Computed values

Compound & Symmetry & System & experimental value & Method & Remark & Result \\
\hline
chalcopyrite CuAlS$_{2}$ & I$\bar{4}$2d, tetragonal & - & highest zone-centre phonon = 446 cm⁻¹ (single crystal, 300 K, Raman scattering) & PBEsol & without LO-TO splitting & highest zone-center phonon 436 cm⁻¹ \\
LaCu$_{2}$In$_{3}$ & P6/mmm, hexagonal & - & - & LDA & - & theoretical band gap 0.00 eV \\
AlB2-type ZrB$_{2}$ & - & - & - & PBEsol & - & lowest optical phonon at the zone centre (negative if imaginary) 461.1 cm⁻¹ \\
Mg6SeTe5 & R3 & - & - & LDA & - & formation energy -0.87 eV per atom \\
Rb$_{2}$SrOsO$_{6}$ & Fm$\bar{3}$m, cubic & - & - & PBEsol & - & lowest optical phonon at the zone centre (negative if imaginary) 75.33 cm⁻¹; birefringence (extraordinary less ordinary index) 0.000 \\
Ag$_{2}$SnS$_{2}$Te & Imm2, orthorhombic & - & - & PBEsol & without LO-TO splitting & highest zone-center phonon 335 cm⁻¹ \\
Nb$_{2}$PtAl$_{3}$ & P3m1, trigonal & - & - & PBEsol & - & volume 16.2 Å³ per atom \\
BaSr$_{2}$S$_{3}$ & Immm, orthorhombic & - & - & PBEsol & - & bulk modulus 50 GPa \\
Na$_{3}$LiH$_{4}$Te$_{4}$ & P1, triclinic & - & - & r2SCAN & doubtful & bulk modulus 10 GPa \\
Y$_{6}$C$_{3}$Se$_{2}$S & C2/m, monoclinic & P = 4.5 GPa & - & r2SCAN & without LO-TO splitting & highest zone-center phonon 481 cm⁻¹ \\
Al$_{3}$NPAs & Imm2, orthorhombic & P = 10 GPa & - & PBEsol & - & theoretical band gap 0.74 eV \\
AgBTe2 & I-42d & - & - & PBEsol & - & electron effective mass 0.40 electron masses \\
AlSiS$_{3}$ & P$\bar{3}$1m, trigonal & lattice parameters set to InSiS$_{3}$ values & - & rev-vdW-DF2 & - & theoretical smallest direct gap 2.104 eV \\
Tl$_{2}$HSBr & P2$_{1}$/m, monoclinic & - & - & HSE06 & - & theoretical smallest direct gap 2.512 eV \\
MgZnPb$_{2}$Br$_{8}$ & C2/m, monoclinic & - & - & r2SCAN+D3(BJ) & - & lowest optical phonon at the zone centre (negative if imaginary) 30.20 cm⁻¹ \\
In$_{5}$AlN$_{3}$P$_{3}$ & P3m1, trigonal & - & - & PET-OMat-S (machine-learned potential) & without LO-TO splitting & highest zone-center phonon 665 cm⁻¹ \\
Ir$_{5}$Tl & Cmmm, orthorhombic & lattice parameters set to Pt$_{5}$Tl values & - & PBEsol & without LO-TO splitting & highest zone-center phonon 172 cm⁻¹ \\
ceria (CeO$_{2}$) & Fm$\bar{3}$m, cubic & +1.5% axial strain in the [001] direction & unstrained CeO2 (fluorite, Fm-3m): highest zone-centre phonon = 465 cm⁻¹ & r2SCAN & without LO-TO splitting & highest zone-center phonon 438 cm⁻¹ \\
Ti$_{5}$MoCo$_{4}$ & P4/mmm, tetragonal & (110) in-plane biaxial strain of -0.75% & - & r2SCAN & - & lattice constant a 3.030 Å; lattice constant c 14.54 Å; density 7.105 g/cm³; mean distance to the nearest neighbour 2.558 Å; shortest distance from Co to its first shell of neighbours 2.516 Å; longest distance from Co to its first shell of neighbours 3.091 Å \\
Sb4O2S2TeSe & Cm & - & - & rev-vdW-DF2 & doubtful: it includes the strain energy of another functional's geometry & formation energy -0.66 eV per atom \\
BaRuNiGe2 & I-4m2 & - & - & revTPSS & - & density of states within about 0.2 eV of the Fermi level 0.333 states/eV per atom \\
SnSi5 & P3m1 & - & - & PET-MAD-S 1.6 (machine-learned potential) & - & formation energy 0.11 eV per atom \\
YFI$_{2}$ & P6$_{3}$/mmc, hexagonal & - & - & r2SCAN+D3(BJ) & without LO-TO splitting & highest zone-center phonon 300 cm⁻¹ \\
K3BAsP & Cc & - & - & WC & - & electron effective mass 0.63 electron masses \\
delafossite AgAlO2 & R-3m & +2.4% biaxial strain in the (10-10) plane & unstrained AgAlO2 (P63/mmc): volume = 11.09 Å³/atom (diffraction) & B1WC & - & volume 11.2 Å³ per atom \\
SrLaIr & P3m1, trigonal & - & - & PET-MAD-S 1.6 (machine-learned potential) & without LO-TO splitting & highest zone-center phonon 136 cm⁻¹ \\
Nb4S3Se5 & P3m1 & +2.4% uniaxial strain along [1-100] & - & rVV10 & - & density of states within about 0.4 eV of the Fermi level 0.751 states/eV per atom; energy relative to the unstrained cell 4.895 meV/atom; uniaxial stress, positive in tension 2.861 GPa \\
BaSc$_{2}$S$_{2}$Se$_{2}$ & Cccm, orthorhombic & - & - & MS2 & doubtful: it includes the strain energy of another functional's geometry & formation energy -1.89 eV per atom \\
RbLi2YCl6 & R-3 & at 6 GPa & - & r2SCAN & without LO-TO splitting & highest zone-center phonon 374 cm⁻¹ \\
ScHfN & P$\bar{6}$m2, hexagonal & - & - & LDA & - & volume 14.7 Å³ per atom \\
SnBiO$_{2}$Cl & I4mm, tetragonal & lattice parameters set to SnBiO$_{2}$Br values & - & DD-r2SCANH & - & theoretical band gap 3.10 eV \\
InGeTe$_{2}$ & R$\bar{3}$m, rhombohedral & -1% axial strain in the [1$\bar{1}$00] direction & - & PET-OMat-S (machine-learned potential) & without LO-TO splitting & highest zone-center phonon 154 cm⁻¹ \\